First-principles data

cubic ZrN | r2SCAN+SOC | electronic density of states near the Fermi level (within about 0.2 eV): 0.324 states/eV per atom | mean Fermi velocity ⟨vF⟩: 10.39 10⁵ m/s
Zr2Hf2CN3 (space group R3m), uniaxially strained by +3% along [0001] | WC | electronic density of states near the Fermi level (within about 0.2 eV): 0.275 states/eV per atom
ZrW4N5 (space group I4/m) | WC (remark: doubtful) | electronic density of states near the Fermi level (within about 0.2 eV): 0.362 states/eV per atom
anti-CdI2-type Ti2O (space group P-3m1), +1% biaxial strain in the (0001) plane | GFN1-xTB (tight binding) | electronic density of states near the Fermi level (within about 0.2 eV): 2.068 states/eV per atom | mean Fermi velocity ⟨vF⟩: 0.819 10⁵ m/s | strain energy per atom: 2.302 meV/atom | mean in-plane stress σ∥ (positive = tensile): 2.496 GPa
ZrMoSiGe (space group Pmmm), at 12 GPa | DFT-PBEsol | electronic density of states near the Fermi level (within about 0.2 eV): 0.521 states/eV per atom | mean Fermi velocity ⟨vF⟩: 5.719 10⁵ m/s
ZrVMn (space group Imma), -0.75% uniaxial strain along [010] | DFT-PBE | electronic density of states near the Fermi level (within about 0.2 eV): 0.847 states/eV per atom | strain energy per atom: 0.401 meV/atom | uniaxial stress σ (positive in tension): -1.066 GPa
SiAl5 (space group C2/m) | optB88-vdW (remark: doubtful) | electronic density of states near the Fermi level (within about 0.2 eV): 0.374 states/eV per atom
PdNi3Ge4 (space group Pm) | DFT-PBEsol | electronic density of states near the Fermi level (within about 0.2 eV): 0.297 states/eV per atom
Ba2FeVO6 (space group Pmm2) | DFT-PBEsol | electronic density of states near the Fermi level (within about 0.2 eV): 0.281 states/eV per atom | spin polarisation of the electronic states near the Fermi level: -38.29 % | highest spin moment of any atom: 3.197 μ_B
Al3Cu2Pt (space group P4/mmm) | DFT (LDA) | electronic density of states near the Fermi level (within about 0.2 eV): 0.266 states/eV per atom
antiperovskite Co4N | DFT-PBE | electronic density of states near the Fermi level (within about 0.2 eV): 1.344 states/eV per atom | spin polarisation of the electronic states near the Fermi level: -81.47 % | highest spin moment of any atom: 1.928 μ_B; vs measured: Co4N (Pm-3m): ordered moment 1.48 μB (film, for Co, 300 K, XMCD)
FeMnCaP2 (space group I-4m2), (001)-plane biaxial strain: -1% | WC | electronic density of states near the Fermi level (within about 0.2 eV): 0.896 states/eV per atom | strain energy per atom: 2.536 meV/atom | mean in-plane stress σ∥ (positive = tensile): -2.844 GPa
Cr4NbTa (space group F-43m) | DFT-r2SCAN | electronic density of states near the Fermi level (within about 0.2 eV): 0.928 states/eV per atom
NaInO (space group P4/mmm), (110)-plane biaxial strain: +2.25% | WC | electronic density of states near the Fermi level (within about 0.2 eV): 0.224 states/eV per atom
TlRbTe2 (space group P63/mmc) | r2SCAN+SOC (remark: doubtful) | electronic density of states near the Fermi level (within about 0.2 eV): 0.179 states/eV per atom
Al2AgCo (space group P4/mmm) | DFT-PBEsol | electronic density of states near the Fermi level (within about 0.2 eV): 0.346 states/eV per atom | mean Fermi velocity ⟨vF⟩: 6.424 10⁵ m/s | spin polarisation of the electronic states near the Fermi level: 6.04 % | G_Hill: 61.08 GPa | Young's modulus (Voigt–Reuss–Hill average): 159.5 GPa | stiffness matrix element C11: 237.2 GPa
SbTe (space group Fm-3m), at the lattice parameters of BiTe | DFT-PBEsol (remark: doubtful) | electronic density of states near the Fermi level (within about 0.2 eV): 0.812 states/eV per atom | mean Fermi velocity ⟨vF⟩: 11.62 10⁵ m/s
Cd2Ge2N3I3 (space group R3) | DFT-r2SCAN | electronic density of states near the Fermi level (within about 0.2 eV): 0.221 states/eV per atom
Al3Ag2Ni (space group P4/mmm), (001)-plane biaxial strain: +0.75% | revTPSS | electronic density of states near the Fermi level (within about 0.2 eV): 0.261 states/eV per atom
Co2CuPtAl4 (space group P1) | LAK | electronic density of states near the Fermi level (within about 0.2 eV): 0.625 states/eV per atom
Ru6MoTi (space group P-6m2) | SCAN | electronic density of states near the Fermi level (within about 0.2 eV): 1.207 states/eV per atom
BiGaCu6 (space group P-6m2) | LAK | electronic density of states near the Fermi level (within about 0.2 eV): 0.288 states/eV per atom
beta-AgLi (space group Pm-3m) | WC | electronic density of states near the Fermi level (within about 0.2 eV): 0.289 states/eV per atom
NbTaP2 (space group P3m1) | DFT-r2SCAN (remark: doubtful) | electronic density of states near the Fermi level (within about 0.2 eV): 0.412 states/eV per atom